r2SCAN gives orthorhombic Fe2OCl4 in Pmmn a maximum local magnetic moment of 3.44 μB, a saturation magnetisation μ_0M_s of 0.00 T and an energy advantage of parallel spin alignment over the best alternative arrangement of -277 meV per magnetic atom.
In experiments on FeGe (P6/mmm), the ordered moment is 1.7 μB (hexagonal, for Fe, neutron diffraction). In experiments on FeGe (cubic B20, P213), the saturation moment per atom is 0.5 μB. r2SCAN predicts that hexagonal FeGe (remark: the magnetic order is undecided) has a maximum local magnetic moment of 2.34 μB, a saturation magnetisation μ_0M_s of 0.00 T, an abs((N_↑ − N_↓)/(N_↑ + N_↓)) at E_F of 0.0 % and an energy advantage of parallel spin alignment over the best alternative arrangement of -0.7 meV per magnetic atom.
r²SCAN+U predicts that CoRuF6 in R-3 has a maximum local magnetic moment of 2.62 μB and a saturation magnetisation μ_0M_s of 0.00 T.
Experiment gives MgFe2O4 (spinel, Fd-3m) an ordered moment of 3.89 μB (for Fe, Fe3+ on tetrahedral A site, 14 mol% Mg on A sites, neutron diffraction) and a saturation magnetisation of 0.14 T (293 K). r2SCAN gives rhombohedral MgFe2O4 in R3m a maximum local magnetic moment of 3.85 μB, a saturation magnetisation μ_0M_s of 0.00 T and an energy advantage of parallel spin alignment over the best alternative arrangement of -260 meV per magnetic atom.
r2SCAN predicts that orthorhombic LiVO(PO4) in Cmme has a maximum local magnetic moment of 0.70 μB, a saturation magnetisation μ_0M_s of 0.00 T and an energy advantage of parallel spin alignment over the best alternative arrangement of -1 meV per magnetic atom.
r2SCAN gives orthorhombic TaV2Si in Ama2 a maximum local magnetic moment of 0.31 μB, a saturation magnetisation μ_0M_s of 0.18 T, an abs((N_↑ − N_↓)/(N_↑ + N_↓)) at E_F of 39 % and an energy advantage of parallel spin alignment over the best alternative arrangement of 7 meV per magnetic atom.
r²SCAN+U predicts that cubic BeMnF3 in Pm-3m has a maximum local magnetic moment of 4.91 μB, a saturation magnetisation μ_0M_s of 0.00 T and an energy advantage of parallel spin alignment over the best alternative arrangement of -160 meV per magnetic atom.
PBE gives hexagonal MoFeP in P-62m a maximum local magnetic moment of 0.28 μB, a saturation magnetisation μ_0M_s of 0.13 T, an abs((N_↑ − N_↓)/(N_↑ + N_↓)) at E_F of 1 % and an energy advantage of parallel spin alignment over the best alternative arrangement of 0.0 meV per magnetic atom.
r2SCAN gives hexagonal Ti2Ga in P63/mmc a maximum local magnetic moment of 1.05 μB, a saturation magnetisation μ_0M_s of 0.18 T, an abs((N_↑ − N_↓)/(N_↑ + N_↓)) at E_F of 24 % and an energy advantage of parallel spin alignment over the best alternative arrangement of 36 meV per magnetic atom.
PBE predicts that monoclinic LiAg3Ru2O6 in C2/m has a maximum local magnetic moment of 1.03 μB, a saturation magnetisation μ_0M_s of 0.00 T, an abs((N_↑ − N_↓)/(N_↑ + N_↓)) at E_F of 0.0 % and an energy advantage of parallel spin alignment over the best alternative arrangement of -6 meV per magnetic atom.
r²SCAN+U+rVV10 gives monoclinic KCr(C2O4)2·2H2O in C2/m (remark: the magnetic order is undecided) a maximum local magnetic moment of 2.43 μB, a saturation magnetisation μ_0M_s of 0.00 T and an energy advantage of parallel spin alignment over the best alternative arrangement of 0.0 meV per magnetic atom.
r²SCAN+U gives monoclinic Fe3CrO6 in Cm a maximum local magnetic moment of 3.90 μB.
Experimentally, Sr2Fe2O5 (Pnma) has an ordered moment of 4.5 μB (for Fe, 77 K). r²SCAN+rVV10 predicts that Sr2Fe2O5 in I4/mmm has a maximum local magnetic moment of 3.62 μB and a saturation magnetisation μ_0M_s of 0.98 T.
As measured, BaCoF4 (phase not stated) has an ordered moment of 3.4 μB (for Co, 4.7 K, neutron diffraction). r²SCAN+U gives tetragonal BaCoF4 in I41/a (remark: the magnetic order is undecided) a maximum local magnetic moment of 2.56 μB, a saturation magnetisation μ_0M_s of 0.00 T and an energy advantage of parallel spin alignment over the best alternative arrangement of -0.5 meV per magnetic atom.
r²SCAN+U gives tetragonal Bi4NiCoO8 in P4cc a maximum local magnetic moment of 2.51 μB, a saturation magnetisation μ_0M_s of 0.00 T and an energy advantage of parallel spin alignment over the best alternative arrangement of -1 meV per magnetic atom.
r2SCAN predicts that trigonal Rb2Ba2Ir2O9 in P-3m1 has a maximum local magnetic moment of 0.95 μB, a saturation magnetisation μ_0M_s of 0.00 T and an energy advantage of parallel spin alignment over the best alternative arrangement of -142 meV per magnetic atom.
r2SCAN gives orthorhombic Ag2MnGaTe4 in Pmn21 a maximum local magnetic moment of 4.22 μB, a saturation magnetisation μ_0M_s of 0.19 T, an abs((N_↑ − N_↓)/(N_↑ + N_↓)) at E_F of 85 % and an energy advantage of parallel spin alignment over the best alternative arrangement of 43.7 meV per magnetic atom.
r2SCAN predicts that cubic SrNi2 in Fd-3m has a maximum local magnetic moment of 0.16 μB, a saturation magnetisation μ_0M_s of 0.06 T, an abs((N_↑ − N_↓)/(N_↑ + N_↓)) at E_F of 10 % and an energy advantage of parallel spin alignment over the best alternative arrangement of 1 meV per magnetic atom.
r²SCAN+rVV10 gives monoclinic FeVTe3 in P21/m a maximum local magnetic moment of 3.04 μB, a saturation magnetisation μ_0M_s of 0.00 T and an abs((N_↑ − N_↓)/(N_↑ + N_↓)) at E_F of 0.0 %.
r2SCAN predicts that monoclinic Mn3FeO7(OH) in Cm has a maximum local magnetic moment of 3.80 μB, a saturation magnetisation μ_0M_s of 0.20 T and an energy advantage of parallel spin alignment over the best alternative arrangement of -63.8 meV per magnetic atom.
r2SCAN predicts that hexagonal UPdAs in P63/mmc (remark: the magnetic order is undecided) has a maximum local magnetic moment of 2.64 μB, a saturation magnetisation μ_0M_s of 0.00 T, an abs((N_↑ − N_↓)/(N_↑ + N_↓)) at E_F of 0.0 % and an energy advantage of parallel spin alignment over the best alternative arrangement of -1 meV per magnetic atom.
r2SCAN gives CuNiWS4 in P-42c (remark: the magnetic order is undecided) a maximum local magnetic moment of 0.72 μB, a saturation magnetisation μ_0M_s of 0.00 T and an energy advantage of parallel spin alignment over the best alternative arrangement of -0.6 meV per magnetic atom.
r2SCAN predicts that orthorhombic GdPtSn in Pnma (remark: the magnetic order is undecided) has a maximum local magnetic moment of 7.08 μB, a saturation magnetisation μ_0M_s of 0.00 T, an abs((N_↑ − N_↓)/(N_↑ + N_↓)) at E_F of 0.0 % and an energy advantage of parallel spin alignment over the best alternative arrangement of -3 meV per magnetic atom.
r2SCAN gives Li3Ti2VO6 in C2/m a maximum local magnetic moment of 1.80 μB, a saturation magnetisation μ_0M_s of 0.00 T, an abs((N_↑ − N_↓)/(N_↑ + N_↓)) at E_F of 0.0 % and an energy advantage of parallel spin alignment over the best alternative arrangement of -99 meV per magnetic atom.